| formula | symmetry | case | theory | remark | result | expt. |
|---|---|---|---|---|---|---|
| CsLi2RbSe2 | P4mm | - | PET-MAD-S 1.6 (machine-learned potential) | - | bulk modulus 21 GPa | - |
| GeMn3Nb2 | R-3m | - | PBEsol+SOC | - | magnetic moment 0.52 μB per atom | - |
| AgPd3Ta2 | Pm | - | r²SCAN | - | volume 15.9 Å³ per atom | - |
| AlCoPtZr | F-43m | - | PBEsol+SOC | not the ground state | density of states within about 0.2 eV of the Fermi level 0.770 states/eV per atom; largest spin moment on one atom 1.244 μB; largest orbital moment on one atom, in size 0.046 μB | - |
| ZrCd2 | Fddd | - | MACE-MPA-0 (machine-learned potential) | without LO-TO splitting | highest zone-center phonon 142 cm⁻¹ | - |
| PdSe4Sn | C2/m | - | r2SCAN+D3(BJ) | without LO-TO splitting | highest zone-center phonon 250 cm⁻¹ | - |
| EuC2 | I4/mmm | +3% biaxial strain in the (001) plane | r²SCAN | without LO-TO splitting | highest zone-center phonon 1816 cm⁻¹ | unstrained EuC2 (C2/c): highest zone-centre phonon 1837 cm⁻¹ (powder, Raman) |
| Mo3Rh5 | Amm2 | - | GGA-PBEsol | - | density of states within about 0.4 eV of the Fermi level 0.781 states/eV per atom; shear modulus (Hill average) 158.7 GPa; Young's modulus (Hill average) 404.7 GPa; Poisson's ratio (Hill average) 0.275; longitudinal speed of sound in a polycrystal 6.562 km/s; transverse speed of sound in a polycrystal 3.655 km/s | - |
| BiBr3I3Na2Tl | P1 | - | GGA-PBEsol | - | hole mass (harmonic mean over directions) 0.808 m_e; shear modulus (Hill average) 4.12 GPa; Young's modulus (Hill average) 11.26 GPa; highest zone-centre vibration of the computed cell 157.1 cm⁻¹; energy of mixing from Na2TlBiI6 and Na2TlBiBr6 in the R3 structure 10.58 meV/atom; Poisson's ratio (Hill average) 0.365 | - |
| Co2LaN2Sr | P-4m2 | - | LDA | - | density of states within about 0.2 eV of the Fermi level 0.512 states/eV per atom | - |
| Bi2Li2O2SSe | P4mm | - | r²SCAN | - | hole mass (harmonic mean over directions) 0.784 m_e | - |
| Ni2PdPtSi2 | P4mm | - | r²SCAN | - | lattice constant a 3.543 Å; lattice constant c 6.020 Å; density 10.44 g/cm³; mean distance to the nearest neighbour 2.319 Å | - |
| Br3ClH3I2Lu3 | Cm | - | HSE06+D3(BJ) | doubtful | electron effective mass 0.70 electron masses | - |
| Au2CaMg | P4/mmm | - | PET-MAD-S 1.6 (machine-learned potential) | - | bulk modulus 65 GPa | - |
| B2FeO6Y | R-3 | - | HSE | not the ground state | lowest optical phonon at the zone centre (negative if imaginary) 146.4 cm⁻¹ | - |
| Ga3Ge2O14SbSr3 | P321 | +3% biaxial strain in the (0001) plane | GW (G0W0 from r2SCAN) | - | theoretical smallest direct gap 5.473 eV | - |
| YHS2 | Pmn21 | - | r2SCAN+D3(BJ) | - | hole mass (harmonic mean over directions) 0.744 m_e; highest zone-centre vibration of the computed cell 2639 cm⁻¹ | - |
| CSi3 | C2/m | - | BLYP | - | theoretical band gap 0.00 eV | - |
| ilmenite-type O3SnZn | R-3 | - | r²SCAN | - | volume 11.4 Å³ per atom | - |
| Al5Co2 | C2/m | - | GGA-PBEsol | - | density of states within about 0.2 eV of the Fermi level 0.375 states/eV per atom | - |
| AgNbO4Rb2 | I-4 | - | r²SCAN | - | volume 19.5 Å³ per atom | - |
| Ru2Si3 | I4/mmm | on the lattice of Ru2Al3 | HSE | - | theoretical band gap 0.00 eV | unstrained Ru2Si3 (orthorhombic, Pbcn): band gap 1.04 eV (single crystal) |
| InGa3PAs3 | Amm2 | - | r²SCAN | - | volume 23.5 Å³ per atom | - |
| CsPd2H | Fd-3m | - | LDA | - | theoretical smallest direct gap 1.127 eV | - |